DFT results

compound & symmetry & case & functional & remark & result & experimental value \\
\hline
Ba2YGaS5 & Cmc21 & -0.5% biaxial strain in the (010) plane & HSE06 hybrid DFT & - & calculated E_g 2.75 eV & - \\
IrPt2NiSi4 & Pm & -1.5% biaxial strain in the (100) plane & PET-OMat-S (machine-learned potential) & - & volume 14.1 A^3/atom & - \\
Sr2ZrTiO6 & P4/mbm, No. 127 & - & HSE03 & doubtful: it includes the strain energy of another functional's geometry & energy relative to the ordered I4/m structure 3.983 meV per atom & - \\
TaPt3 & Pmmn & - & r2SCAN meta-GGA & - & first-shell Pt bond distance (max.) 2.848 Å & - \\
CaCdCo4O8 & F-43m & - & DFT (PBE) & - & theoretical density 5.633 g/cc; mean NN distance 1.977 Å; a 8.475 Å; average distance from the Ca site to its 4 nearest neighbors 2.163 Å & - \\
TlGaTi2S6 & Pmm2, No. 25 & +1.6% biaxial strain parallel to (001) & DFT (PBEsol) & doubtful: it relaxed to a cell whose proportions differ from the given one's by over 8% & calculated E_g^dir 0.452 eV & - \\
SrPbBr4 & P4/nmm & at 8 GPa & PET-MAD-S 1.6+D3(BJ) (machine-learned potential) & - & volume 25.6 A^3/atom & - \\
hcp titanium & - & - & DFT (PBEsol) & - & lowest optical phonon frequency at Γ (imaginary shown as negative) 128.6 1/cm & - \\
Co3RuSi8 & Cmmm, No. 65 & - & GFN1-xTB (tight binding) & - & lowest optical phonon frequency at Γ (imaginary shown as negative) -25.58 1/cm & - \\
InGa2AlSb4 & Pmm2, No. 25 & - & r2SCAN meta-GGA & - & calculated E_g^dir 0.545 eV & - \\
ordered InSe0.25S0.75 & P1, No. 1 & +0.75% biaxial strain parallel to (001) & PBE+D3(BJ) & - & volume 24.2 A^3/atom & - \\
ZrGe3O8 & C222 & - & rigid-ion Morse (force field) & - & volume 11.2 A^3/atom & - \\
CrB-type CuZr & - & - & r2SCAN meta-GGA & - & first-shell Cu bond distance (max.) 3.237 Å & - \\
ordered W0.75Mo0.25S2 & Pm, No. 6 & - & PBE+D3(BJ) & - & N(E) within ~0.4 eV of E_F 0.304 states/eV per atom & - \\
ordered Si0.5Ge0.5 & I-4m2, No. 119 & - & PBE+SOC & doubtful: it includes the strain energy of another functional's geometry & formation enthalpy 0.33 eV/atom & - \\
ordered Sn0.5Ge0.5 & I-4m2, No. 119 & - & GFN1-xTB (tight binding) & - & volume 20.0 A^3/atom & - \\
Bi2FeAlO6 & R3, No. 146 & - & DFT (PBE) & - & volume 12.3 A^3/atom & - \\
ZrTiGeSi3 & C2 & +2% biaxial strain in the (001) plane, other dimensions held & DFT (PBEsol) & - & N(E) within ~0.2 eV of E_F 0.348 states/eV per atom & - \\
Ti8BiO7 & Cmmm, No. 65 & +2.4% biaxial strain parallel to (001) & DFT (PBE) & - & volume 13.0 A^3/atom & - \\
ErNi4Au & F-43m, No. 216 & - & DFT (PBEsol) & - & formation enthalpy -0.33 eV/atom & - \\
HfSe2 (hafnium diselenide) & P-3m1, No. 164 & same cell size and shape as HfS2 & DFT-LDA & - & N(E) within ~0.2 eV of E_F 0.157 states/eV per atom; Fermi-surface average of v_F 4.266 10⁵ m/s & - \\
BaB2ZrO6 & R-3 & - & HSEsol & - & calculated E_g 6.11 eV & - \\
Fe7Co5Ni2 & P2/m & +2% biaxial strain in the (001) plane & r2SCAN meta-GGA & - & net spin moment 2.21 μB per atom & - \\
GeO2 (germanium dioxide) & Cc, No. 9 & +0.75% biaxial strain parallel to (001) & DFT (PBE) & - & calculated E_g 3.32 eV & unstrained GeO2 (rutile, P42/mnm): band gap = 4.68 eV \\
bismuth-II & - & - & DFT (PBEsol) & - & volume 32.4 A^3/atom & Bi (R-3m): volume = 35.38 Å³/atom (diffraction) \\
Hg4STe2Se & Pmm2 & - & Stillinger-Weber (force field) & - & lowest optical phonon frequency at Γ (imaginary shown as negative) 40.96 1/cm & - \\
BaCaMg4P4 & P2/m & +1% biaxial strain in the (100) plane & MACE-MPA-0 (machine-learned potential) & - & strain-induced change in total energy 1.836 meV per atom; mean in-plane stress (negative in compression) 1.242 GPa & - \\
Cd2HfTiO6 & I4/m & - & vdW-DF-cx & - & hole eff. mass (directional harmonic avg.) 2.467 mₑ & - \\
ThBi2 & P4/nmm, No. 129 & P = 2 GPa & r2SCAN+SOC & - & N(E) within ~0.2 eV of E_F 0.395 states/eV per atom & - \\
CdRuPSb & R3m, No. 160 & - & DFT (PBE) & - & N(E) within ~0.2 eV of E_F 0.528 states/eV per atom; Fermi-surface average of v_F 6.302 10⁵ m/s & - \\
GdAu3Ge & P4/nmm & - & PBE+U & - & formation enthalpy -0.47 eV/atom & - \\
Hf2N2O & Cmc2_1, No. 36 & - & MACE-MPA-0 (machine-learned potential) & doubtful: it relaxed to a cell whose proportions differ from the given one's by over 8% & volume 17.5 A^3/atom & - \\